SnMo2ReS8 [P3m1] was studied in PBE+D3(BJ), where its E_form equals -0.60 eV atom⁻¹.
Within DFT (PBE), ScRuP [#189] ((0001) plane strained biaxially by +2%, remaining dimensions unchanged) is found to have a nearest-neighbor distance averaged over all atoms of 2.564 Å, a minimum first-shell coordination distance d_min of P of 2.432 Å and a longest P bond length in the first coordination shell of 2.735 Å.
WMo3S3Se5 [#156] (biaxially strained by -3.6% in the (0001) plane) was studied in PET-OMat-S+D3(BJ) (machine-learned potential), where its mean atomic volume equals 17.9 Å3/atom.
Within HSE06@PBE, NaO [P-62m] is found to have a calculated energy gap of 3.79 eV.
MnHg2S3 [#119] (biaxially strained by +0.5% in the (100) plane) was studied in DFT (PBEsol), where its calculated energy gap equals 0.00 eV.
Within r2SCAN meta-GGA, cubic niobium(III) nitride (at 8 GPa) is found to have an electronic density of states near the Fermi level (within about 0.2 eV) of 0.423 states/eV per atom and a mean magnitude of the group velocity on the Fermi surface of 9.007 10⁵ m/s.
Al4Sb3As [#215] was studied in DFT (PBEsol), where its electron effective mass m* equals 0.17 m_e.
Within SevenNet-l3i5 (machine-learned potential), BiRuAl2O6 [#146] is found to have a c44 of 69.92 GPa.
Within PBE+D3, Ge2N2O [#36] is found to have an electron effective mass m* of 0.31 m_e.
Y3AlO6 [#146] (biaxially strained by -0.8% in the (0001) plane) was studied in DFT-LDA, where its calculated energy gap equals 4.64 eV.
Al4P3As [#38] ([010] axis strained uniaxially by +1.2%) was studied in r2SCAN meta-GGA, where its longest P bond length in the first coordination shell equals 2.403 Å and its mean transverse normal strain equals -0.299 %.
face-centered cubic palladium was studied in DFT (PBEsol), where its c44 equals 77.35 GPa, its Poisson's ratio νH in the Hill approximation equals 0.379, its aggregate compressional wave velocity VP equals 4.754 km s⁻¹, its transverse elastic wave velocity in the polycrystal equals 2.098 km s⁻¹ and its Debye temperature from elastic constants equals 288.8 K. As measured, it has a C44 of 71.37 GPa (single crystal, 293 K, ultrasonic), a Poisson's ratio of 0.394 (fcc), a longitudinal speed of sound of 4.68 km/s (polycrystal), a transverse speed of sound of 1900 m/s (fcc) and a Debye temperature of 274 K (low-temperature value).
Within DFT (PBEsol), W2CoNi [#47] is found to have an E_form of 0.02 eV atom⁻¹.
Within HSE06@PBE, K2PdCl4 (potassium palladium(II) chloride) [#123] ((001) plane strained biaxially by +1.5%, remaining dimensions unchanged) is found to have a calculated energy gap of 2.99 eV. When unstrained K2PdCl4 (P4/mmm) is measured, the optical gap is 1.83 eV (single crystal, 8 K, optical absorption).
Within DFT (PBEsol), Cd5S4Se [#160] is found to have a calculated energy gap of 0.53 eV.
RuO4 (ruthenium tetraoxide) [#15] was studied in r2SCAN+rVV10 (remark: doubtful), where its direction-averaged hole mass mh (harmonic mean) equals 2.370 m_e.